Simulation summary

At the optB88-vdW level, 2H-WSe2 (+4.5% (0001) biaxial strain, out-of-plane dimension fixed) shows a calculated minimum vertical band gap of 1.037 eV. In experiments on unstrained WSe2 (P63/mmc), the smallest direct gap is 1.69 eV (0 K, reflectance of the A exciton).
At the DD-r²SCANH level, NaPbIrH6 in P3m1 shows a calculated minimum vertical band gap of 3.813 eV.
According to LMBJ, chalcopyrite AgAlTe2 ((110) in-plane biaxial strain of +1.6%) has a calculated minimum vertical band gap of 1.899 eV. In experiments on unstrained AgAlTe2 (chalcopyrite, I-42d), the band gap is 2.27 eV (direct).
According to HSE06 hybrid DFT, NaGaSbH in P3m1 has a calculated minimum vertical band gap of 1.797 eV.
At the DFT-LDA level, Y2ScInN4 in Cmmm (at 8 GPa) shows a calculated minimum vertical band gap of 0.702 eV.
At the HSE06 hybrid DFT level, RbNaMgO2 in No. 15 (external pressure of 5 GPa) shows a calculated minimum vertical band gap of 4.706 eV.
At the HSE06 hybrid DFT level, Y2O2Se in No. 164 ((0001) in-plane biaxial strain of +3.6%) shows a calculated minimum vertical band gap of 3.592 eV.
At the r²SCAN+D3(BJ)-ATM level, Ba3As2O8 in No. 166 shows a calculated minimum vertical band gap of 5.368 eV.